* CaCu5-type Cu5Sr: r2SCAN unit-cell parameter a 5.244 angstrom, cell parameter along the c axis 3.968 angstrom, ρ 7.125 g/cc, avg. NN distance r_NN 2.584 angstrom, shortest bond length from Cu to its first coordination sphere 2.495 angstrom, longest Cu–X distance (X = first-shell neighbor) 2.622 angstrom; vs observed: a = 5.261, c = 4.058 Å (diffraction)
* hexagonal CrInCo2O5 (P6_3/mmc): PBE+U unit-cell parameter a 3.406 angstrom, cell parameter along the c axis 22.54 angstrom